DFT results

Task: estimate the SevenNet-l3i5+D3(BJ) (machine-learned potential) result for GaInS<sub>3</sub> (R3c) (+3% biaxial strain in the (0001) plane) (remark: without LO-TO splitting).
Answer: maximum zone-center phonon frequency (no LO-TO splitting) 322 cm⁻¹

Task: estimate the MACE-MPA-0 (machine-learned potential) result for Fe<sub>3</sub>Li<sub>2</sub>NbO<sub>8</sub> (R-3m) (remark: not the ground state).
Answer: cell volume per atom 11.6 Å3/atom

Task: estimate the PBE+D3(BJ) result for GaVTe4 (P-6m2) (remark: doubtful: the cell's symmetry or starting geometry may have kept it from a lower structure).
Answer: density of electronic states g(E) within roughly 0.2 eV on either side of the Fermi level 0.643 states/eV per atom, spin polarisation near the Fermi level -7.83 % and maximum local spin moment 0.849 μ_B

Q: What does DFT-PBEsol give for ordered Cd<sub>0.5</sub>Hg<sub>0.5</sub>Te (P-6m2) (started as Amm2) (remark: doubtful)?
A: The density of electronic states g(E) within roughly 0.2 eV on either side of the Fermi level is 0.258 states/eV per atom.

Task: estimate the DFT-HSE06 result for 2H-tungsten ditelluride.
Answer: calculated lowest direct bandgap 1.466 eV

Task: estimate the PET-MAD-S 1.6 (machine-learned potential) result for TlGeI3 (Cmcm).
Answer: G<sub>H</sub> 9.62 GPa, aggregate Young's modulus Y (VRH) 24.73 GPa, Hill-averaged Poisson ratio 0.285, polycrystalline longitudinal sound velocity 2.338 km/s, speed of sound (shear waves, polycrystal) 1.281 km/s and Debye characteristic temperature from elastic data 127.3 K

In the lab, Si3N4 (P63/m) shows a volume of 10.40 Å³/atom (295 K, diffraction).
Task: estimate the SevenNet-0 (machine-learned potential) result for willemite-II silicon nitride.
Answer: cell volume per atom 9.7 Å3/atom

Task: estimate the GFN1-xTB (tight binding) result for ordered AgBr<sub>0.5</sub>I<sub>0.5</sub> (C2/m) (+1.2% shear strain between [010] and [100]).
Answer: calculated energy band gap 1.65 eV

Q: What does DFT-PBEsol give for Suzuki phase F<sub>8</sub>Li<sub>6</sub>Mg (-2% biaxial strain in the (110) plane)?
A: The cell volume per atom is 8.8 Å3/atom.

Task: estimate the DFT (LDA) result for ordered InP<sub>0.25</sub>As<sub>0.25</sub>Sb<sub>0.5</sub> (Aem2).
Answer: cell volume per atom 29.7 Å3/atom

Q: What does SevenNet-0 (machine-learned potential) give for ordered Ga<sub>0.75</sub>Al<sub>0.25</sub>P (R3m)?
A: The cell volume per atom is 20.9 Å3/atom.

Task: estimate the PBE+U result for CoO<sub>12</sub>Sn<sub>3</sub>Sr<sub>5</sub> (Cm).
Answer: lattice parameter a 10.24 angstrom, lattice constant b 17.63 angstrom, lattice parameter c 3.441 angstrom and interaxial angle β in the conventional cell 90.00 deg

In the lab, FeGe (B35 (CoSn-type) kagome, P6/mmm) shows a = 4.993, c = 4.053 Å (single crystal, 270 K, synchrotron single-crystal XRD).
Q: What does DFT-PBE give for hexagonal iron germanide (spins ferromagnetic)?
A: The lattice parameter a is 4.960 angstrom, the lattice parameter c is 4.051 angstrom, the calculated density is 7.415 g/cc and the average nearest-neighbor distance ⟨d<sub>NN</sub>⟩ is 2.480 angstrom.

Task: estimate the DFT-PBEsol result for tetragonal cesium perrhenate (I4<sub>1</sub>/amd).
Answer: lowest q = 0 optical phonon frequency ν<sub>opt</sub> (minus sign if imaginary) -57.43 cm⁻¹, mean high-frequency relative permittivity 2.665, isotropically averaged refractive index n(λ → ∞) 1.633 and extraordinary minus ordinary refractive index -0.005

Q: What does PET-OMat-S (machine-learned potential) give for Al<sub>4</sub>GaInSb<sub>6</sub> (P3m1) (+1.6% biaxial strain in the (0001) plane)?
A: The cell volume per atom is 31.9 Å3/atom.

Q: What does DFT-PBEsol give for FeMnNi<sub>6</sub> (P4/mmm) (+1.2% biaxial strain in the (110) plane)?
A: The lattice parameter a is 3.507 angstrom, the lattice parameter c is 7.090 angstrom, the calculated density is 8.818 g/cc, the average nearest-neighbor distance ⟨d<sub>NN</sub>⟩ is 2.456 angstrom, the shortest center-to-vertex distance in the Ni coordination polyhedron is 2.456 angstrom and the first-shell Ni bond distance (max.) is 2.514 angstrom.

Task: estimate the DFT-HSE06 result for a sheet of MoS2.
Answer: calculated energy band gap 2.15 eV

Q: What does PET-OMAD-S (machine-learned potential) give for TaNb3P4 (C2) (+3% biaxial strain in the (010) plane, other dimensions held)?
A: The E<sub>strained</sub> − E<sub>unstrained</sub> is 37.03 meV per atom and the mean in-plane stress (negative in compression) is 12.06 GPa.

Measurements on Ru (hexagonal, P63/mmc) find a bulk modulus of 321 GPa.
Task: estimate the GFN1-xTB (tight binding) result for face-centered cubic ruthenium.
Answer: B<sub>0</sub> 215 GPa

Task: estimate the GW (G₀W₀@PBEsol) result for ordered Sn<sub>0.5</sub>Ge<sub>0.5</sub>S<sub>0.5</sub>Se<sub>0.5</sub> (Pm) (+1.5% shear strain between [010] and [100]).
Answer: calculated lowest direct bandgap 1.256 eV

Q: What does DFT-PBE give for ordered SnReS<sub>3.5</sub>Se<sub>0.5</sub> (P3m1)?
A: The density of electronic states g(E) within roughly 0.4 eV on either side of the Fermi level is 0.356 states/eV per atom.

Q: What does HSE06@PBE give for ordered MgGe<sub>0.5</sub>Si<sub>0.5</sub>O<sub>3</sub> (R3) (+1% biaxial strain in the (0001) plane)?
A: The calculated lowest direct bandgap is 6.325 eV.

Q: What does DFT-PBE give for ordered Zr<sub>0.25</sub>Ti<sub>0.75</sub>Si (P2<sub>1</sub>/m) (+2.25% uniaxial strain along [010]) (remark: doubtful: the average over energy may be far from the value at the Fermi level itself, and can even change the other way)?
A: The density of electronic states g(E) within roughly 0.4 eV on either side of the Fermi level is 0.402 states/eV per atom.

Task: estimate the DFT-PBE result for Ruddlesden-Popper O<sub>4</sub>Sr<sub>2</sub>Zr (+0.8% biaxial strain in the (001) plane).
Answer: harmonic average of the effective mass of holes over crystal directions 1.543 m_0, E<sub>strained</sub> − E<sub>unstrained</sub> 1.353 meV per atom and mean in-plane stress (negative in compression) 1.827 GPa